Calculated properties

CHGNet 0.3.0 (machine-learned potential) gives CuAu-I-type MnNi (remark: without LO-TO splitting) a highest optical phonon frequency at Γ of 130 cm-1.
PBEsol gives hexagonal ZrN in P6_3/mmc, No. 194 (uniaxial [1-100] strain of -3%) (remark: doubtful) a Fermi-surface average of v_F of 4.717 10⁵ m/s.
PBEsol+D3 gives BeF2 in P6222 a m_e* of 0.61 m₀.
PBE predicts that zinc-blende GaN in F-43m has a B_0 of 171 GPa. In experiments on GaN (wurtzite, P63mc), the bulk modulus is 195 GPa.
PBE gives In5PAs4 in I-4m2 (+3% biaxial strain in the (001) plane) a cell parameter a of 4.479 Å, a c-axis length of 29.64 Å, a density ρ of 5.053 g/cm³, a mean NN distance of 2.680 Å, a minimum first-shell coordination distance d_min of In of 2.639 Å and a distance from indium to the furthest atom in its first coordination sphere of 2.699 Å.
PBEsol predicts that cubic perovskite SnPbO3 has a volume of 13.5 A^3/atom. Experimentally, SnPbO3 (Fd-3m) has a volume of 15.39 Å³/atom (diffraction).
PBEsol gives NiPt in P-3m1 a cell parameter a of 2.669 Å, a c-axis length of 8.488 Å, a density ρ of 16.09 g/cm³ and a mean NN distance of 2.510 Å.
PBE predicts that tetragonal NbTiO4 in P-4m2, No. 115 (at 5 gigapascals) has a cell parameter a of 3.460 Å, a c-axis length of 5.117 Å, a density ρ of 5.549 g/cm³, a mean NN distance of 1.964 Å, a minimum first-shell coordination distance d_min of O of 1.962 Å and a distance from oxygen to the furthest atom in its first coordination sphere of 1.965 Å.
PBEsol predicts that ScGaN2 in Pmmn has an average ε_∞ of 9.329 and an orientationally averaged refractive index in the long-wavelength limit of 3.054.
r2SCAN predicts that rhombohedral ScLaB2S6 in R-3, No. 148 (using the LuScB2S6 cell parameters) has a mean NN distance of 1.965 Å and an avg. NN distance at the La site (6 neighbors) of 2.825 Å.
LDA predicts that cementite (Fe3C) in Pnma (-2% uniaxial strain along [001]) has a net spin moment of 1.45 μB per atom. In the lab, unstrained Fe3C (cementite, Pnma) shows a saturation moment per atom of 1.2 μB (291 K, average per Fe atom at 18 C).
LDA predicts that YNbSe2Te2 in P-6m2 (at 8 GPa) has a near-Fermi-level density of states (DOS, window half-width ≈ 0.2 eV) of 0.931 states/eV per atom.